Computed values

Formula, Symmetry, Functional, Result, observed
Cs2AuAsCl6, P4/mmm, PET-MAD-S 1.6 (machine-learned potential), elastic constant C44 8.70 GPa, -
Ga5P4As, I-4m2, GFN1-xTB (tight binding), elastic constant C44 47.42 GPa; VRH Poisson's ratio 0.263; Vickers hardness predicted by an empirical model 5.653 GPa; longitudinal wave speed c_L in a polycrystal 5.403 km/s; polycrystalline transverse sound velocity 3.062 km/s; Debye temperature from elastic constants 357.7 K, -
Li3Au, Fm-3m, revPBE+D3(BJ), elastic constant C44 35.27 GPa; VRH Poisson's ratio 0.368, -
NbP, I41md, DFT-PBEsol, elastic constant C44 109.8 GPa; VRH Poisson's ratio 0.264; longitudinal wave speed c_L in a polycrystal 7.316 km/s; polycrystalline transverse sound velocity 4.142 km/s; Debye temperature from elastic constants 549.5 K, "C44 = 109 GPa (tetragonal non-centrosymmetric, single crystal, 77 K, ultrasound pulse-echo)"
Al2SeS, P-6m2, SevenNet-0+D3(BJ) (machine-learned potential), elastic constant C44 5.44 GPa, -
MgCd2Zn2S5, R3m, MACE-MPA-0 (machine-learned potential), elastic constant C44 15.55 GPa, -
Zn3Ga2O6, R3m, MACE-MPA-0 (machine-learned potential), elastic constant C44 48.66 GPa, -
wurtzite InAs, P63mc, PET-OMat-S+D3(BJ) (machine-learned potential), elastic constant C44 20.99 GPa; VRH Poisson's ratio 0.298; Vickers hardness predicted by an empirical model 3.718 GPa; longitudinal wave speed c_L in a polycrystal 3.941 km/s; polycrystalline transverse sound velocity 2.115 km/s; Debye temperature from elastic constants 229.9 K, "InAs (F-43m): Poisson's ratio = 0.28 (polycrystal), Knoop hardness = 380 kgf/mm² (25 g load, orientation-dependent), longitudinal speed of sound = 4.2 km/s, transverse speed of sound = 2.35 km/s; InAs (zincblende, F-43m): Debye temperature = 251 K (calorimetric, low-temperature limit)"